First-principles data

r2SCAN meta-GGA predicts that AgCuGa2O4 (P-6m2) (remark: without LO-TO splitting) has a highest optical phonon frequency at Γ of 741 cm-1.
PET-MAD-S 1.6 (machine-learned potential) gives Ta3P5 (Cmcm) (+3% biaxial strain in the (010) plane, other dimensions held) (remark: without LO-TO splitting) a highest optical phonon frequency at Γ of 434 cm-1.
HSEsol predicts that NbIrCo2 (P4/mmm) (-1.6% biaxial strain in the (110) plane) (remark: without LO-TO splitting) has a highest optical phonon frequency at Γ of 287 cm-1.
r²SCAN+D3(BJ)-ATM gives Sr2CuInO3S (P4/nmm) (remark: without LO-TO splitting) a highest optical phonon frequency at Γ of 666 cm-1.
MACE-MPA-0 (machine-learned potential) gives B2 NiMn (Pm-3m) (+1.5% uniaxial strain along [111]) (remark: without LO-TO splitting) a highest optical phonon frequency at Γ of 225 cm-1.
HSE06 hybrid DFT gives TiMoVCrC2 (P4mm) (remark: without LO-TO splitting) a highest optical phonon frequency at Γ of 740 cm-1.
GGA-PBEsol gives PbHg5Se2Te4 (Cm) (at 2 GPa) (remark: without LO-TO splitting) a highest optical phonon frequency at Γ of 188 cm-1.
GGA-PBEsol gives LaPdZnGe2 (I-4m2) (+2% biaxial strain in the (110) plane) (remark: without LO-TO splitting) a highest optical phonon frequency at Γ of 223 cm-1.
GGA-PBEsol predicts that CaMgPb (P4/nmm) (at 2 GPa) (remark: without LO-TO splitting) has a highest optical phonon frequency at Γ of 258 cm-1.
GGA-PBEsol gives half-Heusler TiPtGe (F-43m) (at 3 GPa) (remark: without LO-TO splitting) a highest optical phonon frequency at Γ of 256 cm-1.
MACE-MPA-0 (machine-learned potential) gives V6RuMo (Amm2) (remark: without LO-TO splitting) a highest optical phonon frequency at Γ of 282 cm-1.
rev-vdW-DF2 gives BaAg2Pb2 (I4/mmm) (remark: without LO-TO splitting) a highest optical phonon frequency at Γ of 119 cm-1.
LDA+SOC predicts that SrCaSb (I4/mmm) (at 8 GPa) (remark: without LO-TO splitting) has a highest optical phonon frequency at Γ of 243 cm-1.
DFT-LDA predicts that NiIn2 (Fm-3m) (remark: without LO-TO splitting) has a highest optical phonon frequency at Γ of 189 cm-1.
MACE-MPA-0 (machine-learned potential) gives Sr2ScRuO6 (Fm-3m) (on the lattice of Ba2ScRuO6) (remark: without LO-TO splitting) a highest optical phonon frequency at Γ of 716 cm-1.
r2SCAN meta-GGA predicts that Rb2KAu3Bi2 (R-3m) (at 2 GPa) (remark: without LO-TO splitting) has a highest optical phonon frequency at Γ of 164 cm-1.
r2SCAN meta-GGA gives Mg3Hg2ZnTe6 (P3m1) (remark: without LO-TO splitting) a highest optical phonon frequency at Γ of 280 cm-1.
PET-OMAD-S (machine-learned potential) predicts that WSi (P4/nmm) (remark: without LO-TO splitting) has a highest optical phonon frequency at Γ of 373 cm-1.
rVV10 predicts that Zr3S5Se (Cm) (on the lattice of Sn3S5Se) (remark: without LO-TO splitting) has a highest optical phonon frequency at Γ of 310 cm-1.
r2SCAN meta-GGA gives ordered ZrS1.75Te0.25 (R3m) (remark: without LO-TO splitting) a highest optical phonon frequency at Γ of 322 cm-1.
PET-OMat-S (machine-learned potential) gives AuPt2Zn (P4/mmm) (remark: without LO-TO splitting) a highest optical phonon frequency at Γ of 174 cm-1.
GGA-PBEsol gives ScInAlN3 (P-3m1) (remark: without LO-TO splitting) a highest optical phonon frequency at Γ of 694 cm-1.
r2SCAN meta-GGA predicts that Ge4SSeTe2 (R3m) (at 3 GPa) (remark: without LO-TO splitting) has a highest optical phonon frequency at Γ of 241 cm-1.
GGA-PBEsol gives YbPdCu4 (F-43m) (remark: without LO-TO splitting) a highest optical phonon frequency at Γ of 311 cm-1.
GGA-PBEsol predicts that BiNbO4 (Cmc21) (-1% biaxial strain in the (001) plane) (remark: without LO-TO splitting) has a highest optical phonon frequency at Γ of 856 cm-1. In experiments on unstrained BiNbO4 (Pnna), the highest zone-centre phonon is 894 cm⁻¹ (powder, Raman scattering at room temperature).
r2SCAN meta-GGA gives ordered PbGe3.5Si1.5 (P3m1) (remark: without LO-TO splitting) a highest optical phonon frequency at Γ of 443 cm-1.
r2SCAN meta-GGA predicts that B3N2As (C222) (remark: without LO-TO splitting) has a highest optical phonon frequency at Γ of 1078 cm-1.
GGA-PBEsol gives Be2Zn3S4Se (I-4m2) (+2.4% shear strain between [100] and [001]) (remark: without LO-TO splitting) a highest optical phonon frequency at Γ of 590 cm-1.
PET-OMat-S+D3(BJ) (machine-learned potential) gives HgSb2S4 (C2/m) (remark: without LO-TO splitting) a highest optical phonon frequency at Γ of 347 cm-1.
r2SCAN meta-GGA gives CsZnTlH4 (I4mm) (remark: without LO-TO splitting) a highest optical phonon frequency at Γ of 1470 cm-1.
EAM (force field) predicts that MoNiCu (P-6m2) (remark: without LO-TO splitting) has a highest optical phonon frequency at Γ of 246 cm-1.
r²SCAN+D3(BJ)-ATM gives ZnHOF (R3m) (started as Cm) (remark: without LO-TO splitting) a highest optical phonon frequency at Γ of 3455 cm-1.